* Li2CN2 (I4/mmm), temperature: 300, grain: 20: DFT (PBEsol) κ$_{L}$ along the c axis at 300 K from the phonon BTE with PBEsol 13.01 W/(m·K)
* Ba2ZnSe3 (Pnma), temperature: 300: DFT (PBEsol) κ$_{L}$ along the c axis at 300 K from the phonon BTE with PBEsol 1.07 W/(m·K)
* HgBeTe2 (I-42d), temperature: 300: DFT (PBEsol) κ$_{L}$ along the c axis at 300 K from the phonon BTE with PBEsol 2.03 W/(m·K)
* chalcopyrite ZnSiAs$_{2}$ (I$\bar{4}$2d, tetragonal), temperature: 300, grain: 20: DFT (PBEsol) κ$_{L}$ along the c axis at 300 K from the phonon BTE with PBEsol 17.48 W/(m·K); vs observed: thermal conductivity 14 W/(m K) (300 K)
* LaPdBi (F-43m), temperature: 300: DFT (PBEsol) κ$_{L}$ along the c axis at 300 K from the phonon BTE with PBEsol 3.52 W/(m·K)
* alpha-SrGeO$_{3}$, temperature: 300: DFT (PBEsol) κ$_{L}$ along the c axis at 300 K from the phonon BTE with PBEsol 2.18 W/(m·K)
* tetragonal GeS$_{2}$ (I$\bar{4}$2d, tetragonal), temperature: 300: DFT (PBEsol) κ$_{L}$ along the c axis at 300 K from the phonon BTE with PBEsol 5.98 W/(m·K)
* Ag2Ga2Te3S (C2), temperature: 300: DFT (PBEsol) κ$_{L}$ along the c axis at 300 K from the phonon BTE with PBEsol 1.18 W/(m·K)